First-principles data

Crystal & Symmetry & Case & expt. & Theory & Remark & Result \\
\hline
Li4SiCPN3 & Amm2 & - & - & DFT (PBEsol) & - & average ε∞ 3.817 \\
monoclinic Ba2CaB2O6 (100) surface & C2/m, monoclinic & 12.6 Å film & - & HSE06@PBE & - & theoretical minimum vertical band gap 4.489 eV \\
trigonal HfTi4S3Se7 & P3m1, trigonal & - & - & r2SCAN+D3(BJ) & - & electronic DOS in a window of about ±0.4 eV centered on the Fermi energy 0.184 states/eV per atom \\
ScTlS2 & P63/mmc & (11-20) surface, 7.6 Å film & - & r2SCAN meta-GGA & - & theoretical minimum vertical band gap 2.127 eV \\
cubic Ge4TeS3 & Pm-3m, cubic & - & - & DFT (PBE) & - & cell volume per atom 22.2 A^3/atom \\
As4S3Se3 & - & sheet & - & PBE+D3(BJ) & doubtful & electron affinity (EA) 4.30 eV \\
copper (001) surface & - & 7.1 Å film & Cu (Fm-3m): mean surface energy 1.67 J/m² (solid-vapour, used for boundary data at 1065 C) & DFT (PBE) & doubtful: it includes the strain energy of another functional's geometry & E_surf 1.47 J m⁻² \\
double perovskite strontium magnesium tungstate (100) surface & I4/m, tetragonal & 5.5 Å film & bulk Sr2MgWO6 (I4/m): optical gap 3.6 eV (at room temperature, from the onset of optical absorption) & HSE06@PBE & - & theoretical E_gap 4.61 eV \\
hexagonal Mn2SbBi & P-6m2, hexagonal & - & - & SevenNet-0 (machine-learned potential) & - & lowest zone-center optical phonon frequency (negative if imaginary) 77.85 cm⁻¹ \\
orthorhombic CaZrSi2 (010) surface & Amm2, orthorhombic & 6.1 Å film & - & DFT (PBE) & - & mean nearest-neighbour distance 2.643 angstrom; slab thickness between the outermost nuclei 4.664 angstrom; shortest interatomic distance d_min 2.390 angstrom \\
tetragonal K2SbNbO6 & P4/mmm, tetragonal & - & - & DFT (PBEsol) & - & unit-cell parameter a 3.987 angstrom; lattice constant c 7.940 angstrom \\
trigonal AgCu2 (11-20) surface & P-3m1, trigonal & 4.0 Å film & - & DFT (PBEsol) & - & electronic DOS in a window of about ±0.2 eV centered on the Fermi energy 0.394 states/eV per atom \\
C40 tantalum digermanide (0001) surface & - & 6.7 Å film & - & DFT (PBE) & doubtful: it includes the strain energy of another functional's geometry & E_surf 1.77 J m⁻² \\
trigonal Sc2GaN3 & P-3m1, trigonal & neutral O interstitial, 24-atom cell & - & DFT (PBE) & - & theoretical widest DOS gap near the Fermi level EF 1.181 eV; theoretical highest occupied to lowest unoccupied eigenvalue gap 1.181 eV \\
rhombohedral PbMgSeTe (11-20) surface & R3m, rhombohedral & 8.5 Å film & - & DFT-LDA & - & ionization potential 5.32 eV \\
tetragonal NbSiAs & P4/nmm, tetragonal & - & volume 16.04 Å³/atom (diffraction) & DFT (PBEsol) & - & cell volume per atom 15.9 A^3/atom \\
orthorhombic Cd2SeTe (100) surface & Pmn2_1, orthorhombic & 8.9 Å film & - & DFT-LDA & - & electron affinity (EA) 4.39 eV \\
InGa7As8 & P1 & - & - & DFT (PBEsol) & - & unit-cell parameter a 7.766 angstrom; b-axis lattice constant 8.055 angstrom; lattice constant c 12.54 angstrom \\
tetragonal Cu2Zn & I4/mmm, tetragonal & neutral N interstitial, 27-atom cell, from the pure elements & - & PBE+D3 & doubtful: it includes the strain energy of another functional's geometry & formation energy E_f 2.21 eV \\
orthorhombic MnFeNi2 & Pmmm, orthorhombic & - & - & DFT (PBEsol) & not the ground state & cell volume per atom 10.6 A^3/atom \\
YAl2Ge2 & P-3m1 & neutral Al-on-Y antisite, 30-atom cell & - & DFT (PBEsol) & - & average outward displacement of the defect's nearest neighbors -0.140 angstrom; maximum host-atom displacement 0.142 angstrom \\
cubic Co3Ir & Pm-3m, cubic & - & - & PET-OMat-S (machine-learned potential) & - & Voigt–Reuss–Hill shear modulus 103.7 GPa; E_Hill 238.4 GPa; mixing enthalpy (reference states: Ir and Co, both in space group Fm-3m) 36.74 meV atom⁻¹; Poisson's ratio (Hill) 0.149; polycrystalline longitudinal sound velocity 4.410 km s⁻¹; aggregate shear-wave velocity VS 2.831 km s⁻¹ \\
rock salt lithium iodide (110) surface & - & 17.0 Å film & - & DFT (PBEsol) & - & E_surf 0.23 J m⁻² \\
rhombohedral CaGeSi (11-20) surface & R3m, rhombohedral & 5.9 Å film & - & PBE+D3(BJ) & - & work function φ 3.57 eV \\